First-principles data

1. trigonal CrMoSi₄C₆ (space group P3m1): HSE12s volume 10.8 Å³/atom
2. orthorhombic NiB (space group Pnma): DFT-r2SCAN volume 7.9 Å³/atom [experiment: NiB (Cmcm): volume = 8.02 Å³/atom (diffraction)]